First-principles data

A thin film exposing the (10-10) face of LaNi<sub>2</sub>Ga (film thickness ~11 Å, plane indexed on the ordered lattice) was studied in HSE, where its calculated VBM–CBM gap equals 0.0 eV.
Within rVV10, a sheet of WMoSe2Te2 (Cm) (3 layers) (remark: doubtful) is found to have a conduction band minimum below the vacuum level of 4.1 eV.
Within HSE, a vanadium dopant on a Mo site (site 3 of 3) in HfMoN<sub>2</sub> (P312, trigonal) (substitution level 1/9) is found to have an energy of substitution of -0.8 eV.
The (100) surface of NbW<sub>2</sub>Mo<sub>4</sub> (I4mm, tetragonal) (d<sub>slab</sub> = 6.3 Å) was studied in GGA-PBEsol (remark: doubtful: the cells may differ in a second way, such as a distortion that only some of them made, so their differences needn't come from the stated change), where its E<sub>surf</sub> equals 3.8 J/m2.
Ni substituting for Cu in Y2CuAl3 (P3m1) (1 in 4) was studied in r²SCAN+rVV10, where its energy of substitution equals 0.0 eV.
The (101) surface of Ti<sub>2</sub>Rh<sub>4</sub>Ni<sub>2</sub>B (I4/mmm, tetragonal) (d<sub>slab</sub> = 17.7 Å) was studied in r²SCAN+rVV10, where its density of states within about 0.2 eV of the Fermi energy equals 0.795 states/eV per atom.
Within GGA-PBEsol, Au<sub>2</sub>Ag<sub>2</sub>GaSn<sub>7</sub> (Cm, monoclinic) (closely spaced dopants) is found to have a minimum distance between the two gallium atoms of 3.274 Å.
Within r²SCAN, the (100) surface of Mg2Y2Cu (Ibam) (9.5 Å film) is found to have a work function of 3.2 eV.
TiTaCo<sub>6</sub> (Pmm2, orthorhombic) was studied in r²SCAN (remark: doubtful), where its cell volume per atom equals 12 Å^3/atom.
Cs<sub>K</sub> in K<sub>2</sub>NaAlP<sub>2</sub> (Ibam, orthorhombic) (substitution level 1/8) was studied in DD-r²SCANH, where its calculated widest band gap in the vicinity of the Fermi level equals 2.897 eV and its calculated energy separation between the highest filled and lowest empty states equals 2.897 eV.
Within PET-OMat-S (machine-learned potential), CuGe3As4 (Pmn21) is found to have a cell volume per atom of 24 Å^3/atom.
Zr<sub>Ti</sub> in Ti<sub>6</sub>Al<sub>2</sub>N (Fm-3m, cubic) (substitution level 1/24) was studied in PET-OMat-S (machine-learned potential), where its energy of substitution equals 0.3 eV.
V<sub>Nb</sub>[0] (site 3 of 3) in lithium triniobate (LiNb<sub>3</sub>O<sub>8</sub>) (P1, triclinic) (supercell size: 36 atoms, reference: pure elements) was studied in GGA-PBEsol, where its ΔE<sub>f</sub> equals 13.0 eV.
Within HSE, the (110) surface of Ir<sub>3</sub>PtAl<sub>4</sub> (P4/mmm, tetragonal) (d<sub>slab</sub> = 4.1 Å) (remark: doubtful: it includes the strain energy of another functional's geometry) is found to have an E<sub>surf</sub> of 2.4 J/m2.
The (110) surface of RuNi<sub>2</sub>Cu<sub>2</sub>Al<sub>5</sub> (P4/mmm, tetragonal) (d<sub>slab</sub> = 8.4 Å) was studied in HSE, where its density of states within about 0.2 eV of the Fermi energy equals 0.284 states/eV per atom.
The (101) surface of L10 AuCu (d<sub>slab</sub> = 19.9 Å) was studied in HSE, where its density of states within about 0.2 eV of the Fermi energy equals 0.252 states/eV per atom.
Within PBEsol+DMFT, AgFe<sub>2</sub>GaTe<sub>4</sub> (I-42m, tetragonal) is found to have a largest lasting magnetic moment of any d shell in the paramagnetic regime of 3.810 μ_B and a largest equal-time local magnetic moment of any d shell of 3.845 μ_B.
Within r²SCAN, the (110) surface of Fr2TeS2 (Cmc21) (19.2 Å film) is found to have a conduction band minimum below the vacuum level of 2.0 eV.
Within HSE, Si<sub>Cr</sub>[0] in chromium disilicide (CrSi<sub>2</sub>) (Fddd, orthorhombic) (36-site supercell) is found to have a calculated widest band gap in the vicinity of the Fermi level of 0.282 eV and a calculated energy separation between the highest filled and lowest empty states of 0.282 eV. As measured, undoped CrSi2 (P6222) has a band gap of 0.35 eV.
Within HSE, the (110) surface of Ti<sub>3</sub>Ta<sub>2</sub>Ru<sub>4</sub>Co (P4mm, tetragonal) (d<sub>slab</sub> = 8.6 Å) is found to have a calculated VBM–CBM gap of 0.0 eV.
Within GGA-PBEsol, the (100) surface of ScAu8Ag2 (C2/m) (21.4 Å film) is found to have a density of states within about 0.2 eV of the Fermi energy of 0.284 states/eV per atom.
Within GGA-PBEsol, a neutral Mg interstitial in Mg5Cd3S8 (P-4) (32-atom cell, from the pure elements) is found to have a ΔE<sub>f</sub> of 1.8 eV.
Within r²SCAN+rVV10+SOC, the (11-20) surface of BaRh<sub>2</sub>Sb (R-3m, rhombohedral) (d<sub>slab</sub> = 6.7 Å) is found to have a density of states within about 0.2 eV of the Fermi energy of 0.488 states/eV per atom.
Within r²SCAN, v<sub>Hf</sub>[0] (site 2 of 2) in HfTaNbN<sub>3</sub> (P3m1, trigonal) (supercell size: 48 atoms, reference: pure elements) is found to have a ΔE<sub>f</sub> of 1.3 eV.